## Mg1 O3 Zn2 in No. 156, +1.5% equibiaxial strain in (0001)
DFT (PBE) results
V/N: 12.5 Å³ per atom

## Co3 Cu2 in No. 164, uniaxial strain ∥ [0001]: +1.2%
BLYP results
electronic density of states near the Fermi level (within about 0.2 eV): 0.688 states/eV per atom
DOS spin polarization near E_F: -51.81 %
maximum site-projected spin moment: 1.547 μB

## Co2 Ir1 Ni1 in No. 156
LAK results
net spin moment: 1.33 Bohr magnetons per atom

## SnGeSe2 in Pmn21, -2.25% biaxial strain in the (010) plane
rev-vdW-DF2 results
a-axis lattice constant: 3.942 Å
unit cell dimension b: 11.40 Å
c-axis lattice parameter: 4.352 Å
density ρ: 5.929 g/cm³
mean NN distance: 2.694 Å
shortest Sn nearest-neighbour distance: 2.798 Å

## Ru1 Si2 in No. 225, keeping the CoSi2 lattice
PET-MAD-S 1.6 (machine-learned potential) results
remark: without LO-TO splitting
ω_max(Γ): 402 cm⁻¹

## Sm2CrB2 in P42/mnm
DFT (PBE) results
V/N: 17.7 Å³ per atom

## Ac2 Sn1 Zn1 in No. 225, -0.5% equibiaxial strain in (001)
DFT-LDA results
calculated energy gap: 0.00 eV

## Hg1 Pb1 S1 Se1 in No. 123
DFT (PBEsol) results
density ρ: 8.886 g/cm³
mean NN distance: 2.872 Å
a-axis lattice constant: 4.062 Å
c-axis lattice parameter: 5.876 Å
average of the 6 shortest interatomic distances from the Hg site: 2.894 Å

## W4Se7Te in Cm, +2.4% biaxial strain in the (100) plane
PET-OMat-S+D3(BJ) (machine-learned potential) results
V/N: 21.4 Å³ per atom

## In1 N6 Sc2 Y3 in No. 156, +0.5% equibiaxial strain in (0001)
DFT (PBE) results
a-axis lattice constant: 3.387 Å
c-axis lattice parameter: 16.28 Å
density ρ: 5.705 g/cm³
mean NN distance: 2.362 Å
shortest Y nearest-neighbour distance: 2.393 Å
maximum first-shell Y–neighbour separation r_max: 2.436 Å

## ordered MoSe1.5S0.5, freestanding sheet
DFT (PBE) results
remark: doubtful
E_vac − E_CBM: 4.08 eV

## Co1 Fe2 Mn1 in No. 65, +4.5% biaxial strain parallel to (100), zero out-of-plane strain
SCAN results
net spin moment: 2.60 Bohr magnetons per atom

## Co3 Pd1 in No. 164, uniaxial strain ∥ [0001]: +3%
DFT (PBE) results
electronic density of states near the Fermi level (within about 0.4 eV): 1.027 states/eV per atom
DOS spin polarization near E_F: -60.75 %
maximum site-projected spin moment: 1.975 μB

## ordered In0.4Ga0.6P in No. 5
r2SCAN meta-GGA results
electron band mass: 0.11 m₀

## Si4 Ti3 V1 in No. 47, -1.5% equibiaxial strain in (010)
MACE-MPA-0 (machine-learned potential) results
E_strain: 5.045 meV/atom
average in-plane normal stress (+ tensile, − compressive): -4.085 GPa

## cubic BaSnO3
DFT (PBE) results
ν_H: 0.205
polycrystalline longitudinal sound velocity: 5.912 km s⁻¹
polycrystalline transverse sound velocity: 3.600 km s⁻¹
elastic Debye temperature θ_D: 479.5 K
experiment: Poisson's ratio = 0.22 (cubic, ceramic), longitudinal speed of sound = 6150 m/s (cubic perovskite), transverse speed of sound = 3333 m/s (cubic, single crystal, 298 K), Debye temperature = 522 K (cubic, ceramic, from elastic constants)

## Ag1 In5 Te8 in No. 5
DFT (PBEsol) results
E_form: -0.26 eV per atom
experiment: Ag1 In5 Te8 (P-42m): formation enthalpy = -507 kJ/mol (at 298 K, by electromotive force measurements)

## Al3 N1 P2 in No. 156
PET-OMat-S (machine-learned potential) results
E_form: -0.61 eV per atom

## BaYNiO4 in Pnma
PBE+U results
a-axis lattice constant: 6.667 Å
unit cell dimension b: 5.686 Å
c-axis lattice parameter: 9.941 Å

## Al2 La1 Lu1 O6 in No. 155
SevenNet-0 (machine-learned potential) results
remark: without LO-TO splitting
ω_max(Γ): 734 cm⁻¹

## tetragonal BaTiO3, uniaxially strained by -4.5% along [001], zero transverse strain
GLLB-SC results
direction-averaged hole mass m_h (harmonic mean): 1.363 m₀

## T-La2CuO4 in I4/mmm
DFT (PBE) results
density ρ: 7.002 g/cm³
mean NN distance: 2.138 Å
a-axis lattice constant: 3.814 Å
c-axis lattice parameter: 13.21 Å
average of the 4 shortest interatomic distances from the Cu site: 1.907 Å
experiment: a = 3.81, c = 13.18 Å (tetragonal); La2CuO4 (Cmce): density = 7.03 g/cm³ (single crystal, annealed in N2)

## O6 Pb1 Sr1 Ti2 in No. 38
SevenNet-l3i5+D3(BJ) (machine-learned potential) results
V/N: 12.4 Å³ per atom

## Al1 C1 N2 Nb2 in No. 107
DFT (PBEsol) results
electronic density of states near the Fermi level (within about 0.2 eV): 0.267 states/eV per atom

## Ti3VC2N2 in Cm, -2.4% biaxial strain in the (001) plane
DFT (PBEsol) results
V/N: 9.0 Å³ per atom

## MoReTe4 in P-6m2
r2SCAN+rVV10 results
remark: doubtful: the cell isn't fully relaxed
V/N: 26.1 Å³ per atom

## C1 Si1 Ta1 Zr1 in No. 160
PET-OMat-S (machine-learned potential) results
elastic stiffness c44: 12.75 GPa
ν_H: 0.403

## B31 NiSi, shear strain of +4.5% between the [010] and [100] directions
PET-OMat-S (machine-learned potential) results
remark: doubtful: it relaxed to a cell whose proportions differ from the given one's by over 8%
E_strain: 9.063 meV/atom
shear stress σ_s: 5.304 GPa

## ordered Hf0.125Zr0.5Ti0.375Si in No. 6, -0.75% equibiaxial strain in (001)
DFT (PBE) results
a-axis lattice constant: 6.781 Å
unit cell dimension b: 3.713 Å
c-axis lattice parameter: 10.46 Å
density ρ: 5.746 g/cm³
mean NN distance: 2.547 Å
shortest Ti nearest-neighbour distance: 2.585 Å

## Y2TaPO8 in Cm
MACE-MPA-0 (machine-learned potential) results
V/N: 11.9 Å³ per atom

## Br1 Ge2 P1, freestanding sheet
DFT (PBEsol) results
remark: without LO-TO splitting
ω_max(Γ): 373 cm⁻¹

## GeSe, sheet, +3% biaxial strain in its plane
HSE06 hybrid DFT results
E_vac − E_CBM: 3.48 eV